| compound | symmetry | theory | remark | magnetic moment per atom [Bohr magnetons per atom] | measured |
|---|---|---|---|---|---|
| SnAlIn | P4/nmm, No. 129 | DFT-r2SCAN | - | 0.00 | - |
| HfCrTe | P4/nmm, No. 129 | r²SCAN+rVV10 | - | 0.00 | - |
| Ga2GeSb | Cm, No. 8 | r²SCAN+rVV10 | - | 0.00 | - |
| Co3Si5 | P-4n2, No. 118 | DFT-r2SCAN | the magnetic order is undecided | 0.06 | - |
| Be5SiP2 | I-4m2, No. 119 | r²SCAN+rVV10 | - | 0.00 | - |
| half-Heusler YAuSn | F-43m | DFT-r2SCAN | - | 0.00 | - |
| HgCeRbO3 | P-1, No. 2 | DFT-r2SCAN | - | 0.00 | - |
| K2Ag4Te2Se | C2/m | r²SCAN+rVV10 | - | 0.00 | - |
| NaMnS2O8 | C2/m, No. 12 | r²SCAN+U | - | 0.00 | - |
| Ta3Fe5O15 | C2/c, No. 15 | DFT-r2SCAN | - | 0.00 | - |
| Mn2P | Fm-3m, No. 225 | DFT-r2SCAN | - | 0.00 | - |
| Fe3S4 | Aem2, No. 39 | r²SCAN+rVV10 | - | 0.00 | Fe3S4 (Fd-3m): saturation moment per atom = 0.4843 μB (powder, 10 K, magnetometry) |
| GaAl4N5 | Pmmm | DFT-r2SCAN | - | 0.00 | - |
| In6B | C2/m | DFT-r2SCAN | - | 0.00 | - |
| Sc2PbSe4 | Pnma, No. 62 | r²SCAN+rVV10 | - | 0.00 | - |
| FeCu3Sr2O5 | Cmcm, No. 63 | r²SCAN+U | - | 0.00 | - |